Computed values

- In2SbTe [P4/mmm]: DFT (r2SCAN) calculated band gap 0.00 eV
- stannite CZTS: DFT (r2SCAN) (remark: without LO-TO splitting) highest optical phonon frequency at Γ 349 cm-1; vs lab value: Cu2ZnSnS4 (I-4): highest zone-centre phonon = 352 cm⁻¹ (single crystal, polarised Raman scattering)
- rock-salt magnesium selenide, -3% biaxial strain parallel to (001), zero out-of-plane strain: WC elastic strain energy 20.73 meV per atom, average in-plane stress (tensile positive) -5.858 GPa
- RuCo2Ag [P3m1], at a pressure of 9 GPa: PBEsol+SOC net magnetization 0.72 Bohr magnetons per atom
- BaHgSe2 [Amm2], +1% uniaxial strain along [100]: DFT (PBEsol) elastic strain energy 0.469 meV per atom, σ (uniaxial, tension positive) 0.495 GPa
- AgAuSnO2 [C2/c]: DFT (PBEsol) isotropic aggregate V_S 1.388 km/s, elastic-constant Debye temperature T_D 183.9 K
- selenium disulfide [C2], under uniaxial strain of +1% in the [010] direction: rev-vdW-DF2 (remark: doubtful: it relaxed to a cell whose proportions differ from the given one's by over 8%) elastic strain energy 0.073 meV per atom, σ (uniaxial, tension positive) 0.115 GPa
- ordered GaP0.5As0.5 [P3m1], applied [11-20]–[1-100] shear of +1.12%: PBE0-1/3 calculated band gap 2.72 eV; vs lab value: unstrained GaP0.5As0.5 (alloy, F-43m): band gap = 2.0 eV (300 K)